HSE06@PBE predicts that 1:2 ordered perovskite Ba3MgNb2O9 (at a pressure of 5 GPa) has a calculated band gap E_g of 4.72 eV.
GGA-PBE predicts that CdZnS2 [P3m1] has a volume of 23.0 Å3/atom.
Measurements on BaF2 (Fm-3m) find a highest zone-centre phonon of 240.9 cm⁻¹ (fluorite, single crystal, 300 K, Raman spectroscopy). SevenNet-0 (machine-learned potential) predicts that cubic BaF2 [Fm-3m] (remark: without LO-TO splitting) has an ω_max(Γ) of 233 cm⁻¹.
GGA-PBE predicts that a sheet of SnS2 has an electron affinity of 5.62 eV.
GGA-PBE predicts that orthorhombic Ge2Sn2S2TeSe [Pmm2, #25] (remark: doubtful: the gap is so narrow that the bands may be crossed or inverted) has a calculated smallest direct gap of 0.035 eV.
GFN1-xTB (tight binding) gives zinc-blende GaN a relative energy vs. the wurtzite polymorph of -10.84 meV/atom.
GGA-PBE predicts that trigonal ZnS [P3m1, #156] (+2.4% biaxial strain parallel to (0001), zero out-of-plane strain) has a nearest-neighbor distance averaged over all atoms of 2.380 Å, a minimum first-shell coordination distance d_min of S of 2.378 Å and a largest S–ligand distance in the first coordination shell of 2.403 Å.
GGA-PBE gives orthorhombic Pb2GeSiO8 [Pmmm, #47] a volume of 11.9 Å3/atom.
GGA-PBEsol predicts that Sr4AlGa3Si4H4 [P3m1] (remark: without LO-TO splitting) has an ω_max(Γ) of 1213 cm⁻¹.
GGA-PBEsol predicts that orthorhombic TaW [Cmmm, #65] has a cell parameter a of 3.204 Å, a b-axis lattice constant of 4.563 Å, a c-axis lattice parameter of 4.514 Å, a mass density of 18.36 g cm⁻³, a nearest-neighbor distance averaged over all atoms of 2.768 Å and a minimum first-shell coordination distance d_min of Ta of 2.768 Å.
Measurements on unstrained Sr3MgPtO6 (K4CdCl6 type, R-3c) find a = 9.648, c = 11.117 Å (powder, X-ray Rietveld refinement). LDA gives Sr3MgPtO6 [R-3c] (+1.6% uniaxial strain along [1-100]) a cell parameter a of 9.579 Å, a c-axis lattice parameter of 10.98 Å, a mass density of 6.673 g cm⁻³, a nearest-neighbor distance averaged over all atoms of 2.137 Å, a minimum first-shell coordination distance d_min of Mg of 2.137 Å and a largest Mg–ligand distance in the first coordination shell of 2.150 Å.
EAM (force field) gives L10 NiFe [P4/mmm] (+1% biaxial strain in the (001) plane, other dimensions held) a strain energy per atom of 4.207 meV/atom and an average of the two in-plane principal stresses (tension taken as positive) of 6.318 GPa.
GGA-PBE predicts that cubic CsRbPtCl6 [F-43m, #216] (at a pressure of 6 GPa) has a volume of 23.9 Å3/atom.
vdW-DF-cx predicts that orthorhombic MnHfO2Br2 [Cmm2, #35] has a ΔH_f of -2.23 eV/atom.
GGA-PBEsol gives Si2CGe [P3m1] (-0.5% biaxial strain in the (0001) plane) an out-of-plane strain normal to (0001) of 0.295 %.
PBE+D4 predicts that InGa2AlO6 [Cm] (remark: doubtful: it includes the strain energy of another functional's geometry) has a ΔH_f of -1.98 eV/atom.